Calculated properties

DFT-PBEsol run on Ag2SiTe3 (space group Imm2) finished: V/N = 29.5 Å³/atom
PET-MAD-S 1.6 (machine-learned potential) run on CuAu-type CuInS2 finished: V/N = 21.2 Å³/atom [observed: CuInS2 (I-42d): volume = 21.04 Å³/atom (diffraction)]
rVV10 run on 1T'-WTe2 (space group P21/m) finished: V/N = 27.1 Å³/atom
DFT (r2SCAN) run on MoNi7 (space group Amm2) finished: V/N = 11.0 Å³/atom